At the r2SCAN+rVV10 level, HfNbS₂Te₂ (P3m1) shows an electronic density of states near the Fermi level (within about 0.2 eV) of 0.580 states/eV per atom.
According to mBEEF, La2PdCuO6 (R-3) (+3% biaxial strain in the (0001) plane, other dimensions held) has an electronic density of states near the Fermi level (within about 0.2 eV) of 0.510 states/eV per atom, an E_strain of 22.74 meV atom⁻¹ and a mean in-plane stress σ∥ (positive = tensile) of 9.994 GPa.
According to rev-vdW-DF2, Cs₂Ru₄As₃P (Amm2) has an electronic density of states near the Fermi level (within about 0.2 eV) of 0.564 states/eV per atom.
According to HSE06+D3(BJ), Ag₂Te₃ (R3̄m) has an electronic density of states near the Fermi level (within about 0.2 eV) of 0.424 states/eV per atom.
At the HISS level, Pd₃S (Cmcm) (under uniaxial strain of +1.5% in the [100] direction) shows an electronic density of states near the Fermi level (within about 0.2 eV) of 0.171 states/eV per atom.
According to PBEsol, FeCoB₂ (Amm2) (+3% equibiaxial strain in (100)) has an electronic density of states near the Fermi level (within about 0.2 eV) of 0.649 states/eV per atom, a Fermi velocity averaged over the Fermi surface of 2.125 10⁵ m/s, a DOS spin polarization near EF of -29.59 % and a mean in-plane stress σ∥ (positive = tensile) of 11.49 GPa.
According to r2SCAN+SOC, Sc₄RuCo (I422) (under 4 GPa) has an electronic density of states near the Fermi level (within about 0.2 eV) of 0.908 states/eV per atom.
At the r2SCAN+SOC level, Ti₂NbSiGe₅ (C2) shows an electronic density of states near the Fermi level (within about 0.2 eV) of 0.315 states/eV per atom.
At the PBEsol level, TiNbN (P4/nmm) (lattice parameters set to ZrNbN values) shows an electronic density of states near the Fermi level (within about 0.2 eV) of 0.552 states/eV per atom, a polycrystalline shear modulus in the Voigt-Reuss-Hill approximation of 61.43 GPa, an aggregate Young's modulus Y (VRH) of 158.1 GPa, a second-order elastic constant C11 of 183.7 GPa, a second-order elastic constant C12 of 49.03 GPa and a second-order elastic constant C13 of 108.8 GPa.
At the r2SCAN level, MoRh₄Cu (I422) shows an electronic density of states near the Fermi level (within about 0.2 eV) of 1.097 states/eV per atom.
At the PBEsol+SOC level, GdPd₂Si₂ (I4/mmm) (uniaxially strained by -4.5% along [001], zero transverse strain) shows an electronic density of states near the Fermi level (within about 0.2 eV) of 0.467 states/eV per atom, a largest local spin magnetic moment μ_spin of 6.760 μB and a magnitude of the largest atomic orbital magnetic moment of 0.037 μB.
At the r2SCAN level, NiAs-type molybdenum mononitride (P6₃/mmc) (under +1.8% shear between [112̄0] and [11̄00]) shows an electronic density of states near the Fermi level (within about 0.2 eV) of 0.455 states/eV per atom, a Fermi velocity averaged over the Fermi surface of 7.136 10⁵ m/s, an E_strain of 1.774 meV atom⁻¹ and a tangential stress of 3.271 GPa.
At the r2SCAN level, cobalt metal (Fm3̄m) shows an electronic density of states near the Fermi level (within about 0.2 eV) of 0.644 states/eV per atom, a Fermi velocity averaged over the Fermi surface of 5.449 10⁵ m/s, a DOS spin polarization near EF of -60.64 %, a largest local spin magnetic moment μ_spin of 1.914 μB and an energy per atom referenced to the Pm3̄n structure of -89.28 meV atom⁻¹. As measured, Co (cubic close-packed (fcc), nanocrystalline, Fm-3m) has an ordered moment of 1.8 μB (film, 21.6 nm, for Co, 300 K, SQUID magnetometry).
At the HSE06 level, ZrAl2N (Cmmm) (on the lattice of ZrTi2N) shows an electronic density of states near the Fermi level (within about 0.2 eV) of 0.372 states/eV per atom and a Fermi velocity averaged over the Fermi surface of 6.554 10⁵ m/s.
According to HSE06, Ti₂HfMoC₄ (C2/m) (+1.5% equibiaxial strain in (001)) has an electronic density of states near the Fermi level (within about 0.2 eV) of 0.270 states/eV per atom, an E_strain of 9.352 meV atom⁻¹ and a mean in-plane stress σ∥ (positive = tensile) of 9.132 GPa.
At the PBEsol level, Ta₅Mn₂ (C2/m) shows an electronic density of states near the Fermi level (within about 0.2 eV) of 0.576 states/eV per atom, a polycrystalline shear modulus in the Voigt-Reuss-Hill approximation of 79.66 GPa, an aggregate Young's modulus Y (VRH) of 214.4 GPa, a ν (Hill average) of 0.345, an aggregate compressional wave velocity VP of 4.670 km/s and a transverse elastic wave velocity in the polycrystal of 2.269 km/s.